Calculated properties

Cd4ZnSe5 (space group I-4) by HSE → theoretical Eg (direct) 1.60 eV, theoretical SOC-corrected band gap 1.46 eV, ρ_calc 5.45 g/cm³, formation energy with respect to competing phases 4 meV per atom
BrO4TbW (space group P-1, triclinic) by r²SCAN → heat of formation -2.8 eV atom⁻¹
GaGeNb (space group Fdd2, orthorhombic) by r2SCAN+rVV10 → elastic shear modulus 105 GPa, elastic modulus (E) 256 GPa
In2S3TeZn (space group P2/m, monoclinic) by r2SCAN+rVV10 → ρ_calc 4.85 g/cm³, formation energy with respect to competing phases 44 meV per atom, E_coh per atom 3.38 eV atom⁻¹
rock salt hafnium nitride by r²SCAN → mean atomic volume 12 A^3/atom; vs lab value: volume = 11.53 Å³/atom (diffraction)
rock salt lanthanum monosulfide by r2SCAN+rVV10 → elastic shear modulus 42 GPa, elastic modulus (E) 109 GPa
Sr2LaGaO5 (space group Pna21) by r²SCAN → bulk modulus K 78 GPa
CuIn3Nd2(10-12) surface (space group P3m1, trigonal) by RPBE → DFT-RPBE COOH adsorption energy -1.62 eV, DFT-RPBE HCOO adsorption energy -2.83 eV, ΔE_COOH* − ΔE_HCOO* calculated with RPBE 1.216 eV
Co3MnO8 (space group P63mc, hexagonal) by HSE → heat of formation -1.0 eV atom⁻¹
iron(II) titanate(001) surface (space group P-1, triclinic) by r2SCAN+U → adsorption energy of H2O at a cation site -0.77 eV, adsorption energy of NH3 at a cation site -0.97 eV, H2O adsorption energy minus NH3 adsorption energy on a metal/metalloid cation 0.20 eV
FeSi-type RuSi (space group P213), (100) surface by r2SCAN+rVV10 (remark: about 0.7 eV more on a face of like energy) → χ (semilocal DFT) 4.48 eV, semilocal IP 4.78 eV
ordered ZnSiAs0.5P1.5 (space group C2, monoclinic) by r2SCAN+rVV10 → bulk modulus K 92 GPa